C24H14N2O2S2 (P21/c) by r2SCAN+D3(BJ) → volume 10 Å^3/atom; vs observed: volume 10.27 Å³/atom (100 K, diffraction)
Ir8Ag (I4/mmm) by SevenNet-0 (machine-learned potential) (remark: doubtful: it relaxed to a cell whose proportions differ from the given one's by over 8%) → E_form 0.2 eV atom⁻¹
NbRuSi (P-62m) by mBEEF → DOS within ~0.2 eV of E_F 0.693 states/eV per atom
Zr4O4TeS3 (I4mm) by HSE06+D3(BJ) → theoretical VBM–CBM gap 1.7 eV